DFT-LDA predicts that AuCa$_{4}$O$_{5}$ [I4/m] has a density of states within about 0.2 eV of the Fermi energy of 0.464 states/eV per atom.
r²SCAN gives N$_{2}$OSSb$_{2}$Th$_{4}$ [C222] a crystal density of 9.036 g/cm3, a mean nearest-neighbor separation of 2.615 Å, a lattice parameter along the a axis of 5.903 Å, a unit-cell parameter b of 13.16 Å, a length of lattice vector c of 5.904 Å and an average distance from the Sb site to its 20 nearest neighbors of 3.817 Å.
vdW-DF2 gives CsRb2RhO4 [I-4m2] a magnetization M of 0.25 μ_B/atom.
GGA-PBEsol predicts that NiOs$_{2}$PdSn$_{4}$Ta$_{4}$ [I$\bar{4}$] has an E$_{f}$ of -0.21 eV atom⁻¹.
As measured, LiTaO3 (R3c) has a volume of 10.56 Å³/atom (diffraction). HSE gives lithium metatantalate [R$\bar{3}$c] a volume of 10.6 Å³ per atom.
r²SCAN predicts that CdCr$_{2}$O$_{8}$Sr [I$\bar{4}$m2] has an E$_{f}$ of -2.08 eV atom⁻¹.
GGA-PBEsol gives AlN$_{2}$Y [C2/m] a volume of 11.6 Å³ per atom.
GGA-PBEsol predicts that Pb4SnS3Se2 [I4/mmm] has a volume of 26.3 Å³ per atom.